With LDA, we obtain for KVO3 in Pbcm (remark: of the electrons alone, at long wavelengths) a refractive index of 1.89 and a birefringence of 0.142. As measured, KVO3 (Pbcm) has a refractive index of 1.72 (at 589 nm, least principal value) and a size of the birefringence of 0.142.
Calculations on EuGe3Ir in I4mm with PBEsol, at 300 K with vibrations, on the crystal relaxed again in that yield a volume per atom of 19.4 Å³/atom.
Calculations on BLi3O3 in P21/c with r²SCAN+rVV10 yield a computed E_gap of 6.13 eV.
With vdW-DF-cx, we obtain for Cr2(SO4)3 in R-3 a computed E_gap of 1.84 eV.
With QSGW, we obtain for chalcopyrite As2SnZn (at the r2SCAN+rVV10 geometry) a computed E_gap of 0.93 eV. Measurements on it find a band gap of 0.7 eV (polycrystal, thermal gap from Arrhenius slope of high-temperature conductivity).
With QSGW with the vertex, we obtain for orthorhombic PdSe2 in Pbca (on the r2SCAN structure) a computed E_gap of 0.96 eV. In the lab, it shows a band gap of 0.5 eV (layered pentagonal, optical transmission and reflection).
With SCAN, we obtain for AuCu3-type Pt3Y a heat of formation of -1.12 eV/atom. Measurements on it find a formation enthalpy of -348 kJ/mol (give or take 0.021, by direct synthesis calorimetry).
Calculations on PtSe2 in P-3m1 with rVV10 yield a volume per atom of 21.9 Å³/atom. In experiments on PtSe2 (P-3m1), the volume is 20.18 Å³/atom (diffraction).
Calculations on cubic BaO3Zr with optB86b-vdW yield a C33 of 315 GPa, a C44 of 86.6 GPa and a C66 of 86.6 GPa.
With r²SCAN+D3, we obtain for CaI2 in P-3m1 a heat of formation of -1.87 eV/atom. In the lab, CaI2 (P-3m1) shows a formation enthalpy of -537 kJ/mol (298 K).
With optB86b-vdW, we obtain for Nb5Ga3 in I4/mcm a heat of formation of -0.34 eV/atom. As measured, Nb5Ga3 (I4/mcm) has a formation enthalpy of -212 kJ/mol (give or take 0.018, by direct synthesis calorimetry).
With LDA, we obtain for B2 TmZn a K_0 of 78 GPa. As measured, it has a bulk modulus of 70.7 GPa (300 K).
With r2SCAN, we obtain for CdCsSe3Sm in Cmcm a heat of formation of -1.61 eV/atom.
Calculations on Rb3Ta2AsS11 in Cc (on the r2SCAN+rVV10 structure) with PBE0 yield a computed E_gap of 3.49 eV. In the lab, it shows an optical gap of 2.21 eV (powder, electronic absorption spectroscopy).
With B3LYP, we obtain for inverse spinel CoGa2O4 in Imma a μ_spin(Co) of 2.58 μ_B.
With revPBE, we obtain for CsCl-type CsI in Pm-3m a highest Γ phonon frequency (with NAC) of 72.0 cm⁻¹ and a ν_LO(Γ) of 72.0 cm⁻¹. In the lab, CsI (Pm-3m) shows a zone-centre LO phonon of 88 cm⁻¹ (CsCl type).